Computed values

MS1 gives KN3 (space group P4/mmm, no. 123) a volume of 18 Å³/atom. Experimentally, KN3 (I4/mcm) has a volume of 16.62 Å³/atom (diffraction). HSE06 hybrid DFT gives BaSr2Zn (space group I4/mmm, no. 139) a volume of 45 Å³/atom. HSE06 hybrid DFT predicts that MgSc2HfO6 (space group R3, no. 146) has a volume of 12 Å³/atom. MACE-MPA-0 (machine-learned potential) predicts that Ba3SnS4O (space group R3m) has a volume of 31 Å³/atom. PBEsol+D3 gives chalcopyrite CuGaSe2 a volume of 22 Å³/atom. Experiment gives CuGaSe2 (I-42d) a volume of 21.76 Å³/atom (293 K, diffraction). r2SCAN meta-GGA gives Ge2C (space group I-4m2, no. 119) a volume of 15 Å³/atom. TPSS gives Mg4SnSiO8 (space group P3m1) a volume of 11 Å³/atom. GFN1-xTB (tight binding) gives HfTi5C3N3 (space group P4mm) a volume of 10 Å³/atom.